According to PBEsol on HSE06 bands+SOC, tetragonal NaCa$_2$SbO (space group P4/mmm) has an electron mobility at 300 K (mean over directions) of 194.5 cm²/(V s), an electron mobility at 300 K (in the basal plane) of 124.2 cm²/(V s), an electron mobility at 300 K (along c) of 335.2 cm²/(V s), a hole mobility at 300 K (mean over directions) of 154.9 cm²/(V s), a hole mobility at 300 K (in the basal plane) of 94.42 cm²/(V s) and a hole mobility at 300 K (along c) of 276.0 cm²/(V s).
According to PBEsol on HSE06 bands+SOC, Sr2SSe (space group R-3m) has an electron mobility at 300 K (mean over directions) of 50.41 cm²/(V s), an electron mobility at 300 K (in the basal plane) of 50.47 cm²/(V s) and an electron mobility at 300 K (along c) of 50.31 cm²/(V s).
At the PBEsol on HSE06 bands+SOC level, Ga2AlP2As (space group P3m1) (+3.6% biaxial strain in the (0001) plane) shows an electron mobility at 300 K (mean over directions) of 557.3 cm²/(V s), an electron mobility at 300 K (in the strained plane, on average) of 817.7 cm²/(V s), an electron mobility at 300 K (normal to the strained plane) of 36.48 cm²/(V s), a hole mobility at 300 K (mean over directions) of 382.2 cm²/(V s), a hole mobility at 300 K (in the strained plane, on average) of 167.5 cm²/(V s) and a hole mobility at 300 K (normal to the strained plane) of 811.6 cm²/(V s).
At the PBEsol on HSE06 bands+SOC level, rhombohedral ordered Ge$_{0.25}$Si$_{0.75}$ (space group R3m) (+1.6% (0001) biaxial strain) (remark: doubtful) shows an electron mobility at 300 K (mean over directions) of 803.1 cm²/(V s), an electron mobility at 300 K (in the strained plane, on average) of 891.9 cm²/(V s), an electron mobility at 300 K (normal to the strained plane) of 625.4 cm²/(V s), a hole mobility at 300 K (mean over directions) of 1855 cm²/(V s), a hole mobility at 300 K (in the strained plane, on average) of 686.3 cm²/(V s) and a hole mobility at 300 K (normal to the strained plane) of 4193 cm²/(V s).
According to PBEsol on HSE06 bands+SOC, Sr2AuAs (space group R3m) has an electron mobility at 300 K (mean over directions) of 98.70 cm²/(V s), an electron mobility at 300 K (in the basal plane) of 109.7 cm²/(V s) and an electron mobility at 300 K (along c) of 76.75 cm²/(V s).
Experimentally, AlN (P63mc) at ambient pressure has an electron mobility of 426 cm²/(V s) and a hole mobility of 14 cm²/(V s) (298 K). According to PBEsol on HSE06 bands+SOC, AlN (space group Fm-3m) (at 5 GPa) has an electron mobility at 300 K (mean over directions) of 812.9 cm²/(V s) and a hole mobility at 300 K (mean over directions) of 77.36 cm²/(V s).
In experiments on GaS (P63/mmc), the electron mobility is 12 cm²/(V s) (Hall mobility), the electron mobility is 25 cm²/(V s) (single crystal, 298 K, Hall mobility, n-type, under illumination, photo-Hall effect) and the hole mobility is 80 cm²/(V s) (295 K). At the PBEsol on HSE06 bands+SOC level, rhombohedral gallium(II) sulfide (space group R$\bar{3}$m) (remark: doubtful) shows an electron mobility at 300 K (mean over directions) of 77.45 cm²/(V s), an electron mobility at 300 K (in the basal plane) of 68.18 cm²/(V s), an electron mobility at 300 K (along c) of 96.01 cm²/(V s), a hole mobility at 300 K (mean over directions) of 66.87 cm²/(V s), a hole mobility at 300 K (in the basal plane) of 20.58 cm²/(V s) and a hole mobility at 300 K (along c) of 159.4 cm²/(V s).
As measured, SnS2 (P-3m1) has an electron mobility of 18 cm²/(V s) (Hall mobility, n-type). At the PBEsol on HSE06 bands+SOC level, 2H-tin disulfide (space group P$\bar{3}$m1) (+4.5% shear deformation between [11$\bar{2}$0] and [1$\bar{1}$00]) shows an electron mobility at 300 K (mean over directions) of 77.92 cm²/(V s).
According to PBEsol on HSE06 bands+SOC, tetragonal InAl$_2$N$_3$ (space group I$\bar{4}$m2) has an electron mobility at 300 K (mean over directions) of 758.3 cm²/(V s), an electron mobility at 300 K (in the basal plane) of 715.4 cm²/(V s), an electron mobility at 300 K (along c) of 844.2 cm²/(V s), an electron mobility at 300 K (in the strained plane, on average) of 715.4 cm²/(V s), an electron mobility at 300 K (normal to the strained plane) of 844.2 cm²/(V s) and a hole mobility at 300 K (mean over directions) of 21.89 cm²/(V s).
According to PBEsol on HSE06 bands+SOC, monoclinic ordered Ge$_{0.125}$Si$_{0.875}$ (space group Pm) has an electron mobility at 300 K (mean over directions) of 1394 cm²/(V s) and a hole mobility at 300 K (mean over directions) of 1995 cm²/(V s).
At the PBEsol on HSE06 bands+SOC level, rhombohedral ordered Ga$_{0.25}$Sc$_{0.75}$N (space group R$\bar{3}$m) shows an electron mobility at 300 K (mean over directions) of 448.3 cm²/(V s), an electron mobility at 300 K (in the basal plane) of 471.4 cm²/(V s), an electron mobility at 300 K (along c) of 402.1 cm²/(V s), a hole mobility at 300 K (mean over directions) of 239.8 cm²/(V s), a hole mobility at 300 K (in the basal plane) of 117.7 cm²/(V s) and a hole mobility at 300 K (along c) of 484.2 cm²/(V s).
At the PBEsol on HSE06 bands+SOC level, tetragonal RbNaCdS$_2$ (space group I$\bar{4}$m2) shows an electron mobility at 300 K (mean over directions) of 80.92 cm²/(V s), an electron mobility at 300 K (in the basal plane) of 84.67 cm²/(V s) and an electron mobility at 300 K (along c) of 73.41 cm²/(V s).
According to PBEsol on HSE06 bands+SOC, 2H-tungsten disulfide (space group P6$_3$/mmc) (3 GPa) has an electron mobility at 300 K (mean over directions) of 301.6 cm²/(V s), an electron mobility at 300 K (in the basal plane) of 294.1 cm²/(V s), an electron mobility at 300 K (along c) of 316.6 cm²/(V s), a hole mobility at 300 K (mean over directions) of 1346 cm²/(V s), a hole mobility at 300 K (in the basal plane) of 1636 cm²/(V s) and a hole mobility at 300 K (along c) of 766.6 cm²/(V s).
According to PBEsol on HSE06 bands+SOC, rhombohedral ordered Sc$_{0.5}$Al$_{0.5}$N (space group R$\bar{3}$m) (+6.75% shear deformation between [1$\bar{1}$00] and [11$\bar{2}$0]) (remark: doubtful) has an electron mobility at 300 K (mean over directions) of 452.8 cm²/(V s) and a hole mobility at 300 K (mean over directions) of 309.1 cm²/(V s).
At the PBEsol on HSE06 bands+SOC level, monoclinic hafnium trisulfide (space group P2$_1$/m) shows an electron mobility at 300 K (mean over directions) of 59.42 cm²/(V s), an electron mobility at 300 K (along the stress) of 120.0 cm²/(V s), an electron mobility at 300 K (across the stress, on average) of 29.14 cm²/(V s), a hole mobility at 300 K (mean over directions) of 25.50 cm²/(V s), a hole mobility at 300 K (along the stress) of 49.89 cm²/(V s) and a hole mobility at 300 K (across the stress, on average) of 13.29 cm²/(V s).
According to PBEsol on HSE06 bands+SOC, trigonal B$_3$PAsSb (space group P3m1) (uniaxial [0001] strain of -1.6%) has an electron mobility at 300 K (mean over directions) of 679.1 cm²/(V s), an electron mobility at 300 K (along the stress) of 546.4 cm²/(V s), an electron mobility at 300 K (across the stress, on average) of 745.5 cm²/(V s), a hole mobility at 300 K (mean over directions) of 2302 cm²/(V s), a hole mobility at 300 K (along the stress) of 863.2 cm²/(V s) and a hole mobility at 300 K (across the stress, on average) of 3021 cm²/(V s).
At the PBEsol on HSE06 bands+SOC level, tetragonal In$_2$BP$_3$ (space group I$\bar{4}$m2) shows an electron mobility at 300 K (mean over directions) of 175.9 cm²/(V s), an electron mobility at 300 K (in the basal plane) of 210.2 cm²/(V s), an electron mobility at 300 K (along c) of 107.3 cm²/(V s), a hole mobility at 300 K (mean over directions) of 275.8 cm²/(V s), a hole mobility at 300 K (in the basal plane) of 276.6 cm²/(V s) and a hole mobility at 300 K (along c) of 274.3 cm²/(V s).
At the PBEsol on HSE06 bands+SOC level, rhombohedral KLi$_2$Sb (space group R$\bar{3}$m) shows an electron mobility at 300 K (mean over directions) of 142.2 cm²/(V s), an electron mobility at 300 K (in the basal plane) of 121.5 cm²/(V s), an electron mobility at 300 K (along c) of 183.8 cm²/(V s), a hole mobility at 300 K (mean over directions) of 57.49 cm²/(V s), a hole mobility at 300 K (in the basal plane) of 81.61 cm²/(V s) and a hole mobility at 300 K (along c) of 9.251 cm²/(V s).
Measurements on YPtSb (F-43m) find a hole mobility of 300 cm²/(V s) (350 K, Hall mobility, Hall effect). At the PBEsol on HSE06 bands+SOC level, YPtSb (space group F-43m) shows an electron mobility at 300 K (mean over directions) of 1598 cm²/(V s), an electron mobility at 300 K (along the stress) of 1598 cm²/(V s), an electron mobility at 300 K (across the stress, on average) of 1598 cm²/(V s), a hole mobility at 300 K (mean over directions) of 1850 cm²/(V s), a hole mobility at 300 K (along the stress) of 1850 cm²/(V s) and a hole mobility at 300 K (across the stress, on average) of 1850 cm²/(V s).
At the PBEsol on HSE06 bands+SOC level, monoclinic In$_2$Al$_2$N$_3$P (space group C2) shows an electron mobility at 300 K (mean over directions) of 933.6 cm²/(V s) and a hole mobility at 300 K (mean over directions) of 126.2 cm²/(V s).
According to PBEsol on HSE06 bands+SOC, trigonal ordered MgS$_{0.5}$Te$_{0.5}$ (space group P3m1) (+2.25% (0001) biaxial strain) has an electron mobility at 300 K (mean over directions) of 181.0 cm²/(V s), an electron mobility at 300 K (in the strained plane, on average) of 179.9 cm²/(V s), an electron mobility at 300 K (normal to the strained plane) of 183.3 cm²/(V s), a hole mobility at 300 K (mean over directions) of 27.59 cm²/(V s), a hole mobility at 300 K (in the strained plane, on average) of 40.44 cm²/(V s) and a hole mobility at 300 K (normal to the strained plane) of 1.891 cm²/(V s).
Experiment gives AlP (F-43m) at ambient pressure an electron mobility of 80 cm²/(V s) (295 K, Hall mobility). Experiment gives AlP (sphalerite) at ambient pressure an electron mobility of 80 cm²/(V s) (298 K). Experiment gives AlP (zincblende, F-43m) at ambient pressure an electron mobility of 80 cm²/(V s) (300 K, high purity). At the PBEsol on HSE06 bands+SOC level, 2H-aluminum phosphide (0.5 GPa) shows an electron mobility at 300 K (mean over directions) of 329.1 cm²/(V s), an electron mobility at 300 K (in the basal plane) of 427.9 cm²/(V s), an electron mobility at 300 K (along c) of 131.4 cm²/(V s), a hole mobility at 300 K (mean over directions) of 108.2 cm²/(V s), a hole mobility at 300 K (in the basal plane) of 120.2 cm²/(V s) and a hole mobility at 300 K (along c) of 84.29 cm²/(V s).
In experiments on unstrained MgO (rocksalt, Fm-3m), the electron mobility is 10 cm²/(V s) (300 K, Hall mobility). At the PBEsol on HSE06 bands+SOC level, MgO (space group Fm-3m) (+0.75% uniaxial strain along [111]) shows an electron mobility at 300 K (mean over directions) of 312.4 cm²/(V s), an electron mobility at 300 K (along the stress) of 312.3 cm²/(V s) and an electron mobility at 300 K (across the stress, on average) of 312.4 cm²/(V s).
According to PBEsol on HSE06 bands+SOC, LiYPtSi (space group F-43m) has an electron mobility at 300 K (mean over directions) of 43.28 cm²/(V s) and a hole mobility at 300 K (mean over directions) of 117.5 cm²/(V s).
According to PBEsol on HSE06 bands+SOC, WMoS3Se (space group P3m1) (at 4 GPa) has an electron mobility at 300 K (mean over directions) of 215.8 cm²/(V s), an electron mobility at 300 K (in the basal plane) of 317.9 cm²/(V s), an electron mobility at 300 K (along c) of 11.48 cm²/(V s), a hole mobility at 300 K (mean over directions) of 563.3 cm²/(V s), a hole mobility at 300 K (in the basal plane) of 719.1 cm²/(V s) and a hole mobility at 300 K (along c) of 251.8 cm²/(V s).
According to PBEsol on HSE06 bands+SOC, trigonal CaZn$_2$S$_2$Te (space group P3m1) has an electron mobility at 300 K (mean over directions) of 218.6 cm²/(V s), an electron mobility at 300 K (in the basal plane) of 220.7 cm²/(V s), an electron mobility at 300 K (along c) of 214.5 cm²/(V s), a hole mobility at 300 K (mean over directions) of 59.94 cm²/(V s), a hole mobility at 300 K (in the basal plane) of 89.85 cm²/(V s) and a hole mobility at 300 K (along c) of 0.119 cm²/(V s).
Experiment gives unstrained GaN (P63mc) an electron mobility of 900 cm²/(V s) (bulk material). Experiment gives unstrained GaN (hexagonal, P63mc) a hole mobility of 10 cm²/(V s) (300 K). According to PBEsol on HSE06 bands+SOC, wurtzite gallium nitride (-1% (10$\bar{1}$0) biaxial strain) has an electron mobility at 300 K (mean over directions) of 1666 cm²/(V s), an electron mobility at 300 K (in the strained plane, on average) of 1611 cm²/(V s), an electron mobility at 300 K (normal to the strained plane) of 1776 cm²/(V s), a hole mobility at 300 K (mean over directions) of 89.35 cm²/(V s), a hole mobility at 300 K (in the strained plane, on average) of 108.2 cm²/(V s) and a hole mobility at 300 K (normal to the strained plane) of 51.68 cm²/(V s).
According to PBEsol on HSE06 bands+SOC, tetragonal KBSiS$_4$ (space group I$\bar{4}$) has an electron mobility at 300 K (mean over directions) of 11.68 cm²/(V s), an electron mobility at 300 K (in the basal plane) of 11.20 cm²/(V s) and an electron mobility at 300 K (along c) of 12.64 cm²/(V s).
According to PBEsol on HSE06 bands+SOC, monoclinic BaP$_3$ (space group C2/m) has an electron mobility at 300 K (mean over directions) of 70.63 cm²/(V s), an electron mobility at 300 K (in the strained plane, on average) of 86.64 cm²/(V s), an electron mobility at 300 K (normal to the strained plane) of 38.62 cm²/(V s), a hole mobility at 300 K (mean over directions) of 18.88 cm²/(V s), a hole mobility at 300 K (in the strained plane, on average) of 24.87 cm²/(V s) and a hole mobility at 300 K (normal to the strained plane) of 6.898 cm²/(V s).
At the PBEsol on HSE06 bands+SOC level, rhombohedral YGaSe$_3$ (space group R3m) shows an electron mobility at 300 K (mean over directions) of 318.9 cm²/(V s), an electron mobility at 300 K (in the basal plane) of 344.2 cm²/(V s), an electron mobility at 300 K (along c) of 268.5 cm²/(V s), a hole mobility at 300 K (mean over directions) of 32.31 cm²/(V s), a hole mobility at 300 K (in the basal plane) of 44.44 cm²/(V s) and a hole mobility at 300 K (along c) of 8.045 cm²/(V s).
According to PBEsol on HSE06 bands+SOC, AlB2P2As (space group I-4m2) (-1% biaxial strain in the (001) plane) (remark: doubtful) has an electron mobility at 300 K (mean over directions) of 621.1 cm²/(V s), an electron mobility at 300 K (in the strained plane, on average) of 521.4 cm²/(V s), a hole mobility at 300 K (mean over directions) of 1063 cm²/(V s), a hole mobility at 300 K (in the strained plane, on average) of 1087 cm²/(V s) and a hole mobility at 300 K (normal to the strained plane) of 1016 cm²/(V s).
At the PBEsol on HSE06 bands+SOC level, trigonal GaAl$_2$P$_2$As (space group P3m1) (+2.25% (0001) biaxial strain) shows an electron mobility at 300 K (mean over directions) of 442.9 cm²/(V s), an electron mobility at 300 K (in the strained plane, on average) of 541.6 cm²/(V s), an electron mobility at 300 K (normal to the strained plane) of 245.5 cm²/(V s), a hole mobility at 300 K (mean over directions) of 250.0 cm²/(V s), a hole mobility at 300 K (in the strained plane, on average) of 119.7 cm²/(V s) and a hole mobility at 300 K (normal to the strained plane) of 510.6 cm²/(V s).